DFT results

Q: What does DFT (LDA) give for TaPd [No. 129] (uniaxial strain ∥ [100]: -2%)?
A: The density of states within about 0.2 eV of the Fermi energy is 0.581 states/eV per atom, the Fermi-surface average of v<sub>F</sub> is 4.350 10⁵ m/s, the total energy per atom referenced to zero strain is 2.236 meV per atom and the uniaxial tensile stress (negative in compression) is -2.019 GPa.

Q: What does DFT-PBEsol give for Y<sub>4</sub>AlSiNO<sub>8</sub> [No. 14]?
A: The Debye temperature from elastic constants is 533.9 K.

Task: estimate the DFT-r2SCAN result for Hg3AsI3 [Pm] (remark: doubtful: two programs disagree under PBEsol).
Answer: calculated energy gap 0.5 eV

Task: estimate the DFT-r2SCAN result for Co<sub>2</sub>O<sub>3</sub> [No. 206].
Answer: Hill-averaged Poisson ratio 0.268, longitudinal sound velocity v<sub>l</sub> (polycrystalline) 8.443 km s⁻¹, isotropic aggregate V<sub>S</sub> 4.757 km s⁻¹ and Debye temperature from elastic constants 766.3 K

Q: What does DFT-HSE06 give for KYO<sub>2</sub> [No. 194] (at p = 10 GPa)?
A: The calculated energy gap is 5.8 eV.

Task: estimate the DFT-r2SCAN result for FeIr<sub>3</sub>Ni<sub>2</sub> [No. 65] (fixed FeCo<sub>3</sub>Ni<sub>2</sub> cell).
Answer: density of states within about 0.2 eV of the Fermi energy 0.972 states/eV per atom, spin polarization near E<sub>F</sub> 11.36 %, Hill-averaged shear modulus G<sub>H</sub> 214.4 GPa, Young's modulus (Voigt–Reuss–Hill average) 566.5 GPa, largest local spin magnetic moment μ<sub>spin</sub> 2.500 μB and Hill-averaged Poisson ratio 0.321

Task: estimate the DFT-HSE06 result for BaMoBiO<sub>6</sub> [No. 149] (fixed BaMoSbO<sub>6</sub> cell).
Answer: density of states within about 0.2 eV of the Fermi energy 0.171 states/eV per atom

Task: estimate the MACE-MPA-0 (machine-learned potential) result for HfNi<sub>6</sub>Ge<sub>6</sub> [No. 191].
Answer: Hill-averaged shear modulus G<sub>H</sub> 71.33 GPa, Young's modulus (Voigt–Reuss–Hill average) 184.8 GPa, elastic stiffness c11 236.1 GPa, elastic stiffness c12 99.88 GPa, elastic stiffness c13 89.43 GPa and elastic stiffness c33 336.6 GPa

Task: estimate the DFT-HSE06 result for FeAlO<sub>4</sub> [No. 14] (remark: not the ground state).
Answer: net magnetic moment μ 0.5 μB per atom

Task: estimate the MACE-MPA-0 (machine-learned potential) result for Hf2ZrFe4Ge4 [Immm].
Answer: Hill-averaged shear modulus G<sub>H</sub> 68.96 GPa, Young's modulus (Voigt–Reuss–Hill average) 180.8 GPa, Hill-averaged Poisson ratio 0.311, longitudinal sound velocity v<sub>l</sub> (polycrystalline) 5.109 km s⁻¹, isotropic aggregate V<sub>S</sub> 2.677 km s⁻¹ and Debye temperature from elastic constants 360.7 K

Q: What does MACE-MPA-0 (machine-learned potential) give for Ba<sub>4</sub>IrSe<sub>6</sub> [No. 167] (remark: without LO-TO splitting)?
A: The highest phonon wavenumber at q = 0 (without LO–TO splitting) is 168 1/cm.

Q: What does WC give for NbCu<sub>2</sub> [No. 71]?
A: The density of states within about 0.2 eV of the Fermi energy is 0.492 states/eV per atom and the Fermi-surface average of v<sub>F</sub> is 4.034 10⁵ m/s.

Task: estimate the PET-OMat-S (machine-learned potential) result for CeIr<sub>2</sub>P<sub>2</sub> [No. 139].
Answer: ΔE<sub>f</sub> -0.9 eV per atom

Q: What does DFT-HSE06 give for Al<sub>3</sub>B<sub>3</sub>Sb<sub>4</sub>As<sub>2</sub> [No. 156]?
A: The density of states within about 0.4 eV of the Fermi energy is 0.036 states/eV per atom.

Task: estimate the AM05 result for AgCo<sub>8</sub> [No. 139] (remark: doubtful: it includes the strain energy of another functional's geometry).
Answer: ΔE<sub>f</sub> 0.2 eV per atom

Task: estimate the OFR2 result for Co<sub>7</sub>Sn [No. 225] (fixed Rh<sub>7</sub>Sn cell).
Answer: calculated energy gap 0.0 eV

Q: What does vdW-DF3-opt1 give for AlB3N2As2 [P-6m2]?
A: The mean atomic volume is 15 Å3/atom.

Task: estimate the DFT-PBEsol result for CrCu<sub>2</sub> [No. 139] (fixed CrAu<sub>2</sub> cell).
Answer: net magnetic moment μ 0.0 μB per atom

Task: estimate the MACE-MPA-0 (machine-learned potential) result for Zr<sub>8</sub>Ag<sub>4</sub>Zn<sub>3</sub>Hg [No. 71].
Answer: mean atomic volume 20 Å3/atom

Task: estimate the r2SCAN+D3(BJ) result for C<sub>12</sub>H<sub>11</sub>Cl<sub>3</sub>CoN<sub>6</sub> [No. 2].
Answer: calculated energy gap 1.9 eV

Task: estimate the MACE-MPA-0 (machine-learned potential) result for Cu<sub>2</sub>ZnSi<sub>2</sub> [No. 12] (-1% biaxial strain parallel to (001)).
Answer: total energy per atom referenced to zero strain 1.207 meV per atom and average in-plane normal stress (+ tensile, − compressive) -1.299 GPa

Q: What does PET-OMat-S (machine-learned potential) give for W<sub>5</sub>Ag<sub>3</sub> [No. 35] (remark: without LO-TO splitting)?
A: The highest phonon wavenumber at q = 0 (without LO–TO splitting) is 201 1/cm.

Task: estimate the DFT-PBEsol result for Pt<sub>3</sub>Ag<sub>2</sub>Cu<sub>2</sub> [No. 12].
Answer: mean atomic volume 14 Å3/atom

Q: What does MACE-MPA-0 (machine-learned potential) give for FeRu<sub>7</sub> [No. 225]?
A: The ΔE<sub>f</sub> is 0.2 eV per atom.

Task: estimate the rev-vdW-DF2 result for Sc<sub>4</sub>S<sub>4</sub>TeSe [No. 12] (remark: doubtful).
Answer: effective mass of electrons 0.68 mₑ

Task: estimate the optB86b-vdW result for Ru<sub>3</sub>Al<sub>2</sub>Si [No. 65] (+4.5% biaxial strain parallel to (100)).
Answer: calculated energy gap 0.0 eV

Task: estimate the DFT-PBEsol result for NbAuAl [P63/mmc].
Answer: elastic stiffness c33 239.6 GPa, elastic stiffness c44 82.11 GPa, Hill-averaged Poisson ratio 0.305, longitudinal sound velocity v<sub>l</sub> (polycrystalline) 5.075 km s⁻¹, isotropic aggregate V<sub>S</sub> 2.688 km s⁻¹ and Debye temperature from elastic constants 351.8 K

Task: estimate the DFT (LDA) result for CdBiI [No. 11].
Answer: calculated lowest direct band-gap energy E<sub>dir</sub> 0.701 eV

Task: estimate the DFT-PBEsol result for Hf2Mn3Ga [R-3m] (at 5 GPa).
Answer: density of states within about 0.2 eV of the Fermi energy 0.928 states/eV per atom

Task: estimate the DFT-HSE06 result for pyrochlore-type In<sub>2</sub>Si<sub>2</sub>O<sub>7</sub>.
Answer: mean atomic volume 9 Å3/atom
As measured, In2Si2O7 (C2/m) has a volume of 11.89 Å³/atom (300 K, diffraction).

Task: estimate the DFT-r2SCAN result for Cs<sub>2</sub>InI<sub>5</sub> [No. 123].
Answer: ΔE<sub>f</sub> -1.4 eV per atom

Q: What does DFT-r2SCAN give for MgCdHg<sub>2</sub>Se<sub>4</sub> [No. 2] (-1.2% biaxial strain parallel to (010))?
A: The calculated lowest direct band-gap energy E<sub>dir</sub> is 1.669 eV.